{"formula": "hexagonal close-packed Zr", "xc": "DFT (LDA)", "remark": "doubtful", "mean Fermi speed [10⁵ m/s]": 3.062}
{"formula": "AlB7N8", "sg": "Cmm2", "xc": "PBE+D3(BJ)", "reciprocal of the direction-averaged inverse hole effective mass [mₑ]": 1.691}
{"formula": "MgZnO2", "sg": "Cm, no. 8", "case": "-1% biaxial strain parallel to (010)", "xc": "MACE-MPA-0 (machine-learned potential)", "average volume per atom [A^3/atom]": 12.2}
{"formula": "hexagonal BN", "case": "+1.2% biaxial strain parallel to (0001)", "xc": "DFT (LDA)", "average volume per atom [A^3/atom]": 8.7, "measured": "unstrained BN (P63/mmc): volume 9.04 Å³/atom (diffraction)"}
{"formula": "GeSb2Te4", "sg": "R-3m", "case": "-2.25% uniaxial strain along [1-100]", "xc": "DFT-PBEsol", "average volume per atom [A^3/atom]": 28.7}
{"formula": "Ba2PbSnO6", "sg": "P4/mmm", "xc": "DFT-r2SCAN", "remark": "doubtful: it includes the strain energy of another functional's geometry", "ΔE_f [eV per atom]": -2.18}
{"formula": "TiNbN2", "sg": "I4_1/amd, no. 141", "xc": "DFT-r2SCAN", "mean density of states in a window of roughly ±0.2 eV centred on E_F [states/eV per atom]": 0.442}
{"formula": "chalcopyrite AgGaSe2", "xc": "DFT-r2SCAN", "computed minimum direct band gap [eV]": 0.807, "measured": "band gap 1.83 eV (chalcopyrite, 300 K)"}
{"formula": "TaNbAsP", "sg": "Cm, no. 8", "xc": "DFT-r2SCAN", "ΔE_f [eV per atom]": -0.89}
{"formula": "γ-TiCu", "sg": "P4/nmm", "case": "-1% biaxial strain in the (100) plane", "xc": "WC", "density of states at the Fermi level [states/eV per atom]": 0.611, "mean Fermi speed [10⁵ m/s]": 3.884}
{"formula": "YInN2", "sg": "C2/m, no. 12", "case": "[100] axis strained uniaxially by +1%", "xc": "MACE-MPA-0 (machine-learned potential)", "E_strained − E_unstrained [meV/atom]": 1.102, "uniaxial stress (tension positive) [GPa]": 2.524}
{"formula": "SnS", "sg": "Pnma, no. 62", "case": "+1.5% biaxial strain parallel to (100)", "xc": "DFT-PBEsol", "cell parameter a [Å]": 11.01, "lattice parameter b [Å]": 4.046, "unit cell dimension c [Å]": 4.290, "crystallographic density D_x [g/cc]": 5.240, "nearest-neighbor distance averaged over all atoms [Å]": 2.630, "shortest S–neighbor distance in the first coordination shell [Å]": 2.630, "measured": "SnS (Pnma): a = 11.19, b = 3.98, c = 4.33 Å (295 K, synchrotron powder XRD, on the paper's own axes); unstrained SnS (herzenbergite, Pnma): density 5.22 g/cm³"}
{"formula": "Ti2PdNiSi4", "sg": "Pm, no. 6", "xc": "DFT-PBEsol", "mean density of states in a window of roughly ±0.2 eV centred on E_F [states/eV per atom]": 0.452}
{"formula": "LiAlPI", "sg": "P6_3mc, no. 186", "case": "+2% (0001) biaxial strain, out-of-plane dimension fixed", "xc": "DFT-PBEsol", "computed E_g [eV]": 0.00}
{"formula": "PbGe", "sg": "P-3m1, no. 164", "xc": "DFT-PBE", "remark": "without LO-TO splitting", "ω_max(Γ) [cm^-1]": 254}
{"formula": "HgB2TiO6", "sg": "R-3, no. 148", "case": "+0.75% biaxial strain parallel to (0001)", "xc": "DFT-PBEsol", "lattice strain Δd/d_0 of the (0001) planes [%]": -1.024}
{"formula": "TaWSe4", "case": "two-dimensional structure", "xc": "DFT-r2SCAN", "WF [eV]": 5.43}
{"formula": "Ba2VNbO6", "sg": "P4/mmm", "case": "+1.5% uniaxial strain along [001], other dimensions held", "xc": "MS2", "remark": "doubtful: the differences between the cells may be largely numerical noise or rounding", "mean density of states in a window of roughly ±0.2 eV centred on E_F [states/eV per atom]": 0.228}
{"formula": "MoReS4", "sg": "R3m", "case": "at 1.5 GPa", "xc": "PBE+D3(BJ)", "average volume per atom [A^3/atom]": 16.6}
{"formula": "Sb4S3Se3", "sg": "Pmc2_1, no. 26", "case": "[001] axis strained uniaxially by +2.4%", "xc": "PBE+D3(BJ)", "reciprocal of the direction-averaged inverse hole effective mass [mₑ]": 0.614, "E_strained − E_unstrained [meV/atom]": 1.421, "uniaxial stress (tension positive) [GPa]": 0.768}
{"formula": "Ge2V2Te5", "sg": "P-3m1, no. 164", "case": "-1.5% (0001) biaxial strain, out-of-plane dimension fixed", "xc": "rVV10", "mean density of states in a window of roughly ±0.2 eV centred on E_F [states/eV per atom]": 0.850, "spin polarization ratio near the Fermi energy [%]": 95.14, "largest single-site spin moment (m_max) [μ_B]": 2.001, "E_strained − E_unstrained [meV/atom]": 3.951, "mean biaxial stress (tension positive) [GPa]": -1.498}
{"formula": "Al3AsSb2", "sg": "P3m1, no. 156", "xc": "DFT-PBEsol", "remark": "without LO-TO splitting", "ω_max(Γ) [cm^-1]": 354}
{"formula": "RuCoNi", "sg": "P3m1, no. 156", "case": "+3% biaxial strain parallel to (0001)", "xc": "WC", "mean density of states in a window of roughly ±0.2 eV centred on E_F [states/eV per atom]": 1.494, "mean Fermi speed [10⁵ m/s]": 2.888, "spin polarization ratio near the Fermi energy [%]": -18.52, "largest single-site spin moment (m_max) [μ_B]": 1.437}
{"formula": "ZrWSe4", "sg": "P2/m, no. 10", "xc": "GFN1-xTB (tight binding)", "remark": "doubtful: it relaxed to a cell whose proportions differ from the given one's by over 8%; without LO-TO splitting", "ω_max(Γ) [cm^-1]": 258}
{"formula": "NbMo2CrN4", "sg": "P2/m, no. 10", "xc": "AM05", "total magnetic moment per atom [μ_B/atom]": 0.00}
{"formula": "2H-WTe2", "xc": "rVV10", "remark": "without LO-TO splitting", "ω_max(Γ) [cm^-1]": 231}
{"formula": "YIn2AlN4", "sg": "Pm, no. 6", "xc": "DFT-PBEsol", "mean distance between the indium site and the 4 closest atoms [Å]": 2.154}
{"formula": "PtNiSi2", "sg": "Pm, no. 6", "xc": "WC", "remark": "doubtful: it includes the strain energy of another functional's geometry", "ΔE_f [eV per atom]": -0.64}
{"formula": "wurtzite GaN", "sg": "P6_3mc, no. 186", "xc": "DFT-HSE06", "computed minimum direct band gap [eV]": 3.230, "measured": "band gap 3.4 eV (wurtzite, at Γ)"}
{"formula": "Ba3Zr2TiO9", "sg": "P4/mmm, no. 123", "xc": "MACE-MPA-0 (machine-learned potential)", "isotropic shear modulus μ (Hill approximation) [GPa]": 89.92, "modulus of elasticity (Hill average) [GPa]": 225.7, "single-crystal elastic constant C11 [GPa]": 281.5, "single-crystal elastic constant C12 [GPa]": 90.24, "single-crystal elastic constant C13 [GPa]": 88.73, "single-crystal elastic constant C33 [GPa]": 283.9}
{"formula": "BaPbSr2Hf4O12", "sg": "I4/mmm, no. 139", "case": "+1% biaxial strain parallel to (001)", "xc": "DFT-r2SCAN", "mean biaxial stress (tension positive) [GPa]": 3.875}
{"formula": "KCdSb", "sg": "P4/nmm, no. 129", "xc": "DFT-PBEsol", "isotropic shear modulus μ (Hill approximation) [GPa]": 13.15, "modulus of elasticity (Hill average) [GPa]": 33.52, "single-crystal elastic constant C11 [GPa]": 53.37, "single-crystal elastic constant C12 [GPa]": 12.50, "single-crystal elastic constant C13 [GPa]": 14.50, "single-crystal elastic constant C33 [GPa]": 36.43}